elpasolite-type Cs$_2$AgInF$_6$
functional: PBEsol
cell volume per atom: 18.3 Å3/atom

TaSiAs [P4/nmm, tetragonal]
functional: PBEsol
cell volume per atom: 15.8 Å3/atom
experiment: volume 16.03 Å³/atom (diffraction)

Ba$_3$Si$_6$N$_2$O$_{12}$ [P$\bar{3}$, trigonal]
functional: PET-MAD-S 1.6 (machine-learned potential)
cell volume per atom: 13.8 Å3/atom

beta-LiPb
functional: MACE-MPA-0 (machine-learned potential)
cell volume per atom: 22.9 Å3/atom
experiment: volume 21.84 Å³/atom (diffraction)

ordered PbS$_{0.8}$Se$_{0.2}$ [I$\bar{4}$m2, tetragonal]
functional: PBEsol
cell volume per atom: 35.7 Å3/atom

CsHSO4 [P21/c]
functional: PBE
cell volume per atom: 17.6 Å3/atom
experiment: volume 16.34 Å³/atom (diffraction)

PdSeTe [P3m1, trigonal]
functional: r2SCAN+rVV10
cell volume per atom: 22.0 Å3/atom

ordered WTaS$_{0.5}$Te$_{3.5}$ [Cm, monoclinic]
functional: rev-vdW-DF2
cell volume per atom: 25.3 Å3/atom